Calculated properties

* NiAs₂ (Fm-3m), uniaxial strain ∥ [110]: +1.5%: DFT (PBEsol) crystallographic density D_x 7.141 g/cm^3, average nearest-neighbour interatomic distance 2.491 Å, shortest center-to-vertex distance in the Ni coordination polyhedron 2.491 Å, longest center-to-vertex distance in the Ni coordination polyhedron 2.522 Å, mean lateral strain ε_lat -0.565 %; vs experiment: unstrained NiAs2 (rammelsbergite, Pnnm): density = 7.091 g/cm³ (calculated from cell, X-ray)
* Cs₂HfI₆ (Fm-3m), biaxially strained by +1% in the (110) plane: DFT (PBEsol) crystallographic density D_x 5.161 g/cm^3, average nearest-neighbour interatomic distance 3.102 Å, shortest center-to-vertex distance in the Hf coordination polyhedron 2.829 Å, longest center-to-vertex distance in the Hf coordination polyhedron 2.833 Å, lattice strain Δd/d_0 of the (110) planes -0.558 %
* Ge2Sn3S5Se5 (P3m1): rev-vdW-DF2 crystallographic density D_x 5.035 g/cm^3, average nearest-neighbour interatomic distance 2.597 Å, cell length a 3.681 Å, mean bond length between the Ge site and its 6 nearest neighbours 2.530 Å
* MgZnTe₂ (P3m1): DFT (PBE) crystallographic density D_x 4.476 g/cm^3, average nearest-neighbour interatomic distance 2.725 Å, cell length a 4.472 Å, unit cell dimension c 14.77 Å, mean bond length between the Te site and its 4 nearest neighbours 2.750 Å
* SrAgFeO3 (P2/m): DFT (PBEsol) crystallographic density D_x 5.725 g/cm^3, average nearest-neighbour interatomic distance 1.982 Å, cell length a 5.890 Å, unit cell dimension b 3.374 Å, unit cell dimension c 9.159 Å, interaxial angle β in the conventional cell 107.5 deg
* CoPdSi₂ (P4mm): DFT (PBE) crystallographic density D_x 7.133 g/cm^3, average nearest-neighbour interatomic distance 2.355 Å, cell length a 3.194 Å, unit cell dimension c 5.056 Å, mean bond length between the Pd site and its 6 nearest neighbours 2.494 Å
* CaSc₂SnO₆ (R-3): DFT (PBE) crystallographic density D_x 4.225 g/cm^3, average nearest-neighbour interatomic distance 2.089 Å, cell length a 5.600 Å, unit cell dimension c 14.96 Å, mean bond length between the Sc site and its 3 nearest neighbours 2.053 Å
* 4H-SnS₂: PBE+D3(BJ) crystallographic density D_x 4.481 g/cm^3, average nearest-neighbour interatomic distance 2.582 Å, cell length a 3.667 Å, unit cell dimension c 11.64 Å, shortest interatomic distance involving Sn 2.581 Å; vs experiment: a = 3.65, c = 11.8 Å (berndtite-4H); SnS2 (P-3m1): density = 4.5 g/cm³ (288 to 298 K)
* Pb₂TiSnO₆ (Fm-3m), uniaxial strain ∥ [110]: +2%: DFT (PBE) crystallographic density D_x 8.402 g/cm^3, average nearest-neighbour interatomic distance 2.140 Å, shortest center-to-vertex distance in the Pb coordination polyhedron 2.742 Å, longest center-to-vertex distance in the Pb coordination polyhedron 2.992 Å, mean lateral strain ε_lat -0.538 %
* Zr5SiN8 (I-4): DFT (LDA) crystallographic density D_x 5.566 g/cm^3, average nearest-neighbour interatomic distance 1.932 Å, cell length a 7.334 Å, unit cell dimension c 6.614 Å, mean bond length between the Zr site and its 4 nearest neighbours 2.107 Å
* Ir₂NbVO₈ (Pmmm): DFT (PBEsol) crystallographic density D_x 8.514 g/cm^3, average nearest-neighbour interatomic distance 1.960 Å, cell length a 3.069 Å, unit cell dimension b 6.438 Å, unit cell dimension c 6.479 Å, mean bond length between the Ir site and its 6 nearest neighbours 1.987 Å
* CrB-type YGe: DFT (LDA) crystallographic density D_x 6.264 g/cm^3, average nearest-neighbour interatomic distance 2.770 Å, cell length a 4.205 Å, unit cell dimension b 10.52 Å, unit cell dimension c 3.873 Å, mean bond length between the Y site and its 15 nearest neighbours 3.360 Å; vs experiment: a = 4.262, b = 10.694, c = 3.941 Å (powder, diffraction, on the paper's own axes)
* GeTi₃O₈ (C2/m): DFT (PBE) crystallographic density D_x 4.552 g/cm^3, average nearest-neighbour interatomic distance 1.936 Å, cell length a 9.208 Å, unit cell dimension b 5.923 Å, unit cell dimension c 4.605 Å, interaxial angle β in the conventional cell 90.14 deg
* RuO₂ (Pa-3): DFT (PBEsol) crystallographic density D_x 7.909 g/cm^3, average nearest-neighbour interatomic distance 1.972 Å, cell length a 4.817 Å, shortest interatomic distance involving Ru 1.972 Å; vs experiment: a = 4.859 Å (time-of-flight neutron powder diffraction); RuO2 (P42/mnm): density = 7.05 g/cm³
* LiAgCl₂ (R-3m): DFT (PBEsol) crystallographic density D_x 4.182 g/cm^3, average nearest-neighbour interatomic distance 2.607 Å, cell length a 3.719 Å, unit cell dimension c 18.48 Å, mean bond length between the Cl site and its 3 nearest neighbours 2.569 Å
* Sc₂TaBiN₄ (P-6m2): DFT (PBE) crystallographic density D_x 8.996 g/cm^3, average nearest-neighbour interatomic distance 2.262 Å, cell length a 3.188 Å, unit cell dimension c 11.24 Å, mean bond length between the Bi site and its 6 nearest neighbours 2.559 Å